{"compound": "trigonal V2Hf3Se8Te2", "space_group": "P3m1", "system": "[1-100] axis strained uniaxially by +1.5%", "method": "PBE+D3(BJ)", "average volume per atom [A^3/atom]": 23}
{"compound": "InAlN2", "space_group": "P3m1", "method": "r2SCAN+D3(BJ)", "average volume per atom [A^3/atom]": 13}
{"compound": "tetragonal Cd2SSe", "space_group": "P-4m2", "system": "biaxially strained by -1.5% in the (001) plane", "method": "RPBE", "average volume per atom [A^3/atom]": 28}
{"compound": "4H-GaSe", "method": "PET-MAD-S 1.6+D3(BJ) (machine-learned potential)", "average volume per atom [A^3/atom]": 24, "expt.": "volume = 24.41 Å³/atom (diffraction)"}
{"compound": "B2 TiCu", "space_group": "Pm-3m", "method": "GGA-PBE", "average volume per atom [A^3/atom]": 15, "expt.": "TiCu (P4/mmm): volume = 14.08 Å³/atom (diffraction)"}
{"compound": "orthorhombic ZnCdSe2", "space_group": "Pmn21", "method": "GGA-PBE", "average volume per atom [A^3/atom]": 27}
{"compound": "RuNi", "space_group": "P-3m1", "method": "GGA-PBEsol", "average volume per atom [A^3/atom]": 12}
{"compound": "rhombohedral Mo8ZrHf3", "space_group": "R3m", "system": "biaxially strained by +0.8% in the (0001) plane", "method": "PET-OMAD-S (machine-learned potential)", "average volume per atom [A^3/atom]": 18}
{"compound": "HfTa3O8", "space_group": "P4/mmm", "method": "MACE-MPA-0 (machine-learned potential)", "average volume per atom [A^3/atom]": 11}
{"compound": "cubic SnNiCuAg", "space_group": "F-43m", "method": "PET-OMat-S (machine-learned potential)", "average volume per atom [A^3/atom]": 16}
{"compound": "rhombohedral ZnSiO3", "space_group": "R32", "method": "GGA-PBE", "average volume per atom [A^3/atom]": 9, "expt.": "ZnSiO3 (C2/c): volume = 11.05 Å³/atom (diffraction)"}
{"compound": "cubic Cd4Ni13Gd6", "space_group": "Im-3m", "method": "PBE+U", "average volume per atom [A^3/atom]": 17}
{"compound": "trigonal Ti3CN2", "space_group": "P-3m1", "method": "r²SCAN", "average volume per atom [A^3/atom]": 10}
{"compound": "tetragonal Ni4CoSi10", "space_group": "I4/m", "method": "r²SCAN", "average volume per atom [A^3/atom]": 13}
{"compound": "orthorhombic Ti7ZrN4", "space_group": "Amm2", "method": "PET-MAD-S 1.6 (machine-learned potential)", "average volume per atom [A^3/atom]": 13}
{"compound": "cubic perovskite TiBaO3", "system": "[110] axis strained uniaxially by +1%", "method": "vdW-DF-cx", "average volume per atom [A^3/atom]": 13, "expt.": "unstrained TiBaO3 (Pm-3m): volume = 13.61 Å³/atom (diffraction)"}